First-principles data

Task: estimate the PBEsol result for As1 Ir2 Sb1 Se2 (#4) (-2.25% strain applied along the [001] axis).
Answer: total energy per atom referenced to zero strain 8.734 meV atom⁻¹ and applied uniaxial stress (σ > 0 for tension) -6.742 GPa

Q: What does HSE06 give for Cu4 Ge1 Si1 Te6 (#8)?
A: The E_f is -0.19 eV per atom.

Q: What does HSE06 give for Cs2 S1 Se3 Sn2 Sr1 (#8)?
A: The density ρ is 4.513 g/cc, the average nearest-neighbor distance is 2.886 Å, the a is 18.40 Å, the b-axis lattice constant is 4.251 Å, the c is 9.081 Å and the angle between the a and c axes of the conventional cell is 117.0 degrees.

Task: estimate the GFN1-xTB (tight binding) result for Al4PAs3 (Pm).
Answer: average volume per atom 21.5 Å3/atom

Q: What does rev-vdW-DF2 give for La1 Ru1 Sn1 (#129)?
A: The average volume per atom is 25.6 Å3/atom.

Task: estimate the PET-OMat-S (machine-learned potential) result for Ba3 Br2 N4 Sr1 (#1) (at the lattice parameters of Ba3SrN4I2).
Answer: lowest zone-centre optic mode frequency (negative when imaginary) 43.58 cm⁻¹

Task: estimate the HSE12s result for TaNbIn (I4mm).
Answer: mean density of states in a window of roughly ±0.2 eV centred on EF 0.557 states/eV per atom and mean Fermi speed 4.827 10⁵ m/s

Q: What does r2SCAN+rVV10 give for In2GaAlSb2P2 (P1) (remark: doubtful: it includes the strain energy of another functional's geometry)?
A: The E_f is -0.32 eV per atom.

Q: What does PBEsol give for Nb3Ta2Mo2 (R-3m) (on the lattice of Nb3W2Mo2)?
A: The room-temperature resistivity is 11.2 uOhm cm.

Task: estimate the PBEsol result for α-V2O5 (Pmmn) (+1.5% uniaxial strain along [010]).
Answer: calculated minimum vertical band gap 2.081 eV
In experiments on unstrained V2O5 (Pmmn), the smallest direct gap is 2.3 eV (powder, diffuse reflectance).

Task: estimate the MS0 result for N4 V3 W1 (#156).
Answer: calculated VBM–CBM gap 0.00 eV

Q: What does PBEsol give for BaPtS (P63/mmc)?
A: The lowest zone-centre optic mode frequency (negative when imaginary) is 46.21 cm⁻¹.

Q: What does HSE06 give for CGeSi4 (P3m1)?
A: The elastic modulus C44 is 69.69 GPa, the Poisson's ratio (Hill) is 0.223, the Vickers hardness HV from an empirical formula is 11.04 GPa, the longitudinal sound speed in the polycrystalline material is 8.039 km s⁻¹, the aggregate shear-wave velocity VS is 4.798 km s⁻¹ and the θD from elastic constants is 612.8 K.

Task: estimate the MS2 result for Pb1 Se1 Te2 Zn2 (#8).
Answer: electron effective mass 0.52 mₑ

Task: estimate the MGGAC result for Sr2Ag2AsPO8 (Amm2) (-1% uniaxial strain along [010]).
Answer: calculated minimum vertical band gap 3.071 eV

Task: estimate the LDA result for Pb5Sb2OTe (P4/mmm).
Answer: E_f -0.30 eV per atom

Q: What does MACE-MPA-0 (machine-learned potential) give for Mo4 Rh1 (#166)?
A: The polycrystalline shear modulus in the Voigt-Reuss-Hill approximation is 74.83 GPa, the modulus of elasticity (Hill average) is 205.7 GPa, the elastic modulus C11 is 386.4 GPa, the elastic modulus C12 is 241.6 GPa, the elastic modulus C13 is 198.3 GPa and the elastic modulus C33 is 406.1 GPa.

Task: estimate the r2SCAN result for Bi2 In3 (#164) (at the lattice parameters of In3Sb2).
Answer: average nearest-neighbor distance 3.103 Å and average distance from the Bi site to its 7 nearest neighbors 3.150 Å

Q: What does SevenNet-0 (machine-learned potential) give for Ag1 Ga1 Zr1 (#12)?
A: The E_f is -0.35 eV per atom.

Task: estimate the HSE06 result for Ca1 Cl1 S1 Tl1 (#160).
Answer: calculated VBM–CBM gap 3.27 eV

Q: What does LDA give for B1 Ga1 N2 (#26)?
A: The average volume per atom is 8.2 Å3/atom.

Q: What does PBEsol give for As1 Ca4 I2 P1 (#10) (remark: doubtful)?
A: The electron effective mass is 0.44 mₑ.

Task: estimate the PET-MAD-S 1.6 (machine-learned potential) result for Cd1 Se2 Te1 Zn2 (#36) (remark: without LO-TO splitting).
Answer: highest optical phonon frequency at Γ 210 cm⁻¹

Q: What does LDA give for As1 Ca2 Mg1 Sb1 (#36)?
A: The average volume per atom is 26.5 Å3/atom.